Q: What does DFT (PBEsol) give for Ga4Al2N3P3 [P3m1] (pressure: 6 GPa)?
A: The lattice parameter a is 3.440 Å, the lattice parameter c is 17.13 Å, the ρ_calc is 4.425 g cm⁻³, the ⟨dNN⟩ is 2.064 Å, the distance from aluminum to the closest atom in its first coordination shell is 2.030 Å and the longest Al bond length in the first coordination shell is 2.309 Å.

Task: estimate the DFT (r2SCAN) result for K2SbNbO6 [Pmm2] (-3% (100) biaxial strain, out-of-plane dimension fixed) (remark: doubtful: the result may have an error that comes from the set-up or the analysis).
Answer: electron effective mass m* 0.34 m₀

Q: What does DFT (PBE) give for ZnSnO3 (zinc tin trioxide) [R32] (biaxial ε∥ = +1.2%, (0001) plane)?
A: The lattice parameter a is 5.410 Å, the lattice parameter c is 14.29 Å, the ρ_calc is 6.386 g cm⁻³, the ⟨dNN⟩ is 2.068 Å, the distance from zinc to the closest atom in its first coordination shell is 2.066 Å and the longest Zn bond length in the first coordination shell is 2.066 Å.

Q: What does DFT (PBEsol) give for B2 ZrRu?
A: The lattice parameter a is 3.232 Å, the ρ_calc is 9.456 g cm⁻³, the ⟨dNN⟩ is 2.799 Å, the distance from ruthenium to the closest atom in its first coordination shell is 2.799 Å and the longest Ru bond length in the first coordination shell is 2.799 Å.
Measurements on it find a = 3.253 Å (diffraction).

Task: estimate the PET-OMat-S (machine-learned potential) result for TaNbC [P-3m1].
Answer: C44 74.47 GPa, νH 0.307, polycrystalline P-wave velocity 5.593 km/s, speed of sound (shear waves, polycrystal) 2.950 km/s and elastic Debye temperature θD 406.2 K

Task: estimate the PW91 result for Sr2ZrHfO6 [Amm2].
Answer: calculated bandgap energy 3.55 eV

Task: estimate the HSE06@PBE result for α-quartz GeO2 [P3221] (-1.5% uniaxial strain along [1-100]).
Answer: calculated minimum direct band gap 5.332 eV
Experiment gives unstrained GeO2 (hexagonal, quartz type, P3121) a band gap of 6.6 eV.

Q: What does DFT (r2SCAN) give for PbTi2SnO6 [P4mm] (biaxial ε∥ = +0.75%, (110) plane)?
A: The mean atomic volume is 13.4 Å3/atom.

Q: What does MACE-MPA-0 (machine-learned potential) give for TiVWGe6 [P2]?
A: The E_f is -0.19 eV/atom.

Task: estimate the PET-OMat-S+D3(BJ) (machine-learned potential) result for HgMnTe2 [Cm].
Answer: elastic Debye temperature θD 134.5 K

Q: What does CHGNet 0.3.0 (machine-learned potential) give for Si2GeO6 [C2] (biaxial ε∥ = -1%, (001) plane)?
A: The mean atomic volume is 13.6 Å3/atom.

Q: What does DFT (r2SCAN) give for Ba2ZrSnO6 [Fm-3m] (applied [001]–[110] shear of +3.6%)?
A: The ⟨dNN⟩ is 2.240 Å, the distance from barium to the closest atom in its first coordination shell is 2.904 Å and the longest Ba bond length in the first coordination shell is 2.988 Å.

Q: What does MEAM (force field) give for MnCoNi6 [P4/mmm] (biaxial ε∥ = -0.8%, (001) plane)?
A: The strain energy per atom is 1.040 meV/atom and the ⟨σ∥⟩ (tension positive) is -1.898 GPa.

Q: What does PBE+D3(BJ) give for WMo3S4Te4 [Pm] (biaxial ε∥ = +0.5%, (001) plane)?
A: The mean atomic volume is 20.8 Å3/atom.

Q: What does HSE06@PBE give for InAlO3 [R3m] (biaxial ε∥ = -0.75%, (10-10) plane)?
A: The calculated bandgap energy is 3.66 eV.

Q: What does PBE+U give for FeCrAsO5 [C2/c]?
A: The mean atomic volume is 12.3 Å3/atom.

Task: estimate the DFT (PBEsol) result for MnFeB2 [P2_1/m] (biaxial ε∥ = -0.5%, (001) plane).
Answer: lattice parameter a 4.003 Å, lattice constant b 2.935 Å, lattice parameter c 5.372 Å, ρ_calc 6.968 g cm⁻³, ⟨dNN⟩ 1.958 Å and distance from boron to the closest atom in its first coordination shell 1.786 Å

Q: What does PET-OMAD-S (machine-learned potential) give for Ta5TiC3Si3 [Cm] (biaxial ε∥ = -1.5%, (001) plane)?
A: The strain energy per atom is 6.748 meV/atom and the ⟨σ∥⟩ (tension positive) is -4.999 GPa.

Task: estimate the PET-OMAD-S (machine-learned potential) result for anduoite (ruthenium diarsenide).
Answer: mean atomic volume 16.6 Å3/atom
In experiments on it, the volume is 16.61 Å³/atom (diffraction).

Task: estimate the r²SCAN+D4 result for LiCH3Se3 [Pna2_1].
Answer: E_f -0.07 eV/atom

Task: estimate the Stillinger-Weber (force field) result for CdZnSSe [P3m1] (+2.4% (0001) biaxial strain, out-of-plane dimension fixed).
Answer: strain energy per atom 13.61 meV/atom and ⟨σ∥⟩ (tension positive) 3.682 GPa

Q: What does DFT (LDA) give for Se5Te [C2] (biaxial ε∥ = +3%, (010) plane)?
A: The mean atomic volume is 25.5 Å3/atom.

Task: estimate the DFT (PBEsol) result for HfWSi4 [Amm2].
Answer: density of states N(E) averaged over approximately EF ± 0.2 eV 0.458 states/eV per atom

Q: What does r²SCAN+rVV10 give for TiMo2TaS8 [Pmm2]?
A: The lattice parameter a is 3.243 Å, the lattice constant b is 12.24 Å, the lattice parameter c is 5.666 Å, the ρ_calc is 5.001 g cm⁻³ and the ⟨dNN⟩ is 2.415 Å.